Simulation summary

ferberite (FeWO4) (P2/c) was studied in PBE+D3 (remark: D3 may have made this false), where its E_f equals -1.81 eV/atom. In experiments on it, the formation enthalpy is -1155 kJ/mol (298 K).
Within PBE0, diindium tritelluride (In2Te3) (No. 44) is found to have an E_f of -0.45 eV/atom. In the lab, In2Te3 (F-43m) shows a formation enthalpy of -47.4 kcal/mol (298 K, combustion calorimetry).
Within PBE0, LiCrGe2O6 pyroxene is found to have an E_f of -1.98 eV/atom.
AlB2-type zirconium boride (based on the r2SCAN crystal structure) was studied in RPA, where its cohesion energy equals 6.77 eV/atom. When it is measured, the cohesive energy is 484.15 kcal/mol (derived from the formation enthalpy).
Within B3LYP, defect stannite HgIn2Te4 is found to have a volume of 38.8 Å^3/atom. In the lab, HgIn2Te4 (I-4) shows a volume of 33.81 Å³/atom (diffraction).
B1 yttrium monosulphide was studied in vdW-DF2, where its volume equals 22.6 Å^3/atom. Experimentally, YS (Fm-3m) has a volume of 20.65 Å³/atom (diffraction).
C15 ZrMo2 (Fd-3m) was studied in HSEsol, where its polycrystalline shear modulus G equals 69.9 GPa, its polycrystalline Young's modulus E equals 189 GPa, its Poisson's ratio (polycrystalline average) equals 0.355, its elastic modulus C11 equals 297 GPa, its elastic modulus C12 equals 177 GPa and its elastic modulus C13 equals 177 GPa. Experiment gives it a shear modulus of 66.1 GPa (longitudinal and transverse sound velocities).
Within DFT-LDA, hedenbergite (CaFeSi2O6) is found to have an a-axis lattice constant of 9.822 Å, a cell length b of 8.688 Å, a c-axis lattice parameter of 5.116 Å and a unit-cell angle β of 103.64 degrees. Experimentally, it has a = 9.845, b = 9.029, c = 5.245 Å (single crystal, 298 K, single-crystal X-ray diffraction, on the paper's own axes).
Within r2SCAN with its own U and V, vanadyl molybdate (VMoO5) (No. 85) (at the r2SCAN+U+rVV10 geometry) is found to have a local spin moment on V of 0.75 μB. Measurements on VMoO5 (P4/n) find an ordered moment of 0.41 μB (for V, 2 K, neutron powder diffraction).
CsCl-type TmZn was studied in DFT (PBEsol), where its volume equals 20.7 Å^3/atom. As measured, TmZn (Pm-3m) has a volume of 21.70 Å³/atom (diffraction).
nickel sulphate (NiSO4) (No. 63) was studied in revTPSS, where its local spin moment on Ni equals 1.63 μB. When NiSO4 (Cmcm) is measured, the ordered moment is 2.1 μB (orthorhombic, for Ni, 4.2 K).
PbO-type iron monotelluride was studied in r2SCANh (remark: in its own antiferromagnetic order), where its net magnetic moment μ equals 0.00 μB per atom.
Within rev-vdW-DF2, beta-AgI (P63mc) is found to have a bulk modulus K of 30 GPa. In the lab, it shows a bulk modulus of 24 GPa (B4, 295 K).
Within vdW-DF2, L21 Pd2HfAl is found to have a volume of 17.7 Å^3/atom.
Within vdW-DF2, Y5Si3 (No. 193) is found to have a volume of 25.8 Å^3/atom.
Within DFT (PBE), YAg2 (No. 139) is found to have a c-axis lattice parameter of 9.269 Å. In experiments on it, a = 3.701, c = 9.201 Å (MoSi2 type).
Within r2SCANh, orthorhombic osmium diboride (No. 59) is found to have a polycrystalline shear modulus G of 185 GPa, a polycrystalline Young's modulus E of 468 GPa, a Poisson's ratio (polycrystalline average) of 0.266, an elastic modulus C11 of 596 GPa, an elastic modulus C12 of 180 GPa and an elastic modulus C13 of 131 GPa. Measurements on OsB2 (Pmmn) find a Young's modulus of 410 GPa.
Within vdW-DF-cx, kagome-staircase nickel orthovanadate is found to have an elastic modulus C33 of 226 GPa, an elastic modulus C44 of 59.3 GPa and an elastic modulus C66 of 64.2 GPa.
Within HSEsol, FeB-type MnB (Pnma) is found to have a volume of 8.9 Å^3/atom. As measured, MnB (Pnma) has a volume of 8.58 Å³/atom (diffraction).
Within PBE0, NaB3O5 (P21/c) is found to have a computed energy band gap of 7.80 eV.
lillianite Pb3Bi2S6 was studied in r2SCAN+rVV10, where its volume equals 25.8 Å^3/atom. Experimentally, it has a volume of 25.89 Å³/atom (diffraction).
cobalt monoboride (CoB) (No. 62) was studied in r2SCAN-L, where its net magnetic moment μ equals 0.00 μB per atom.
Nb2CAs MAX phase was studied in DFT (PBEsol), where its longitudinal wave velocity vl equals 6.99 km/s, its transverse elastic wave velocity equals 3.99 km/s and its Debye temperature TD equals 543 K. Experiment gives it a Debye temperature of 520 K (211 MAX phase, calorimetric).
La2O2Te (I4/mmm) (on the r2SCAN structure) was studied in G0W0 from HSE06, where its computed Eg (direct) equals 3.90 eV.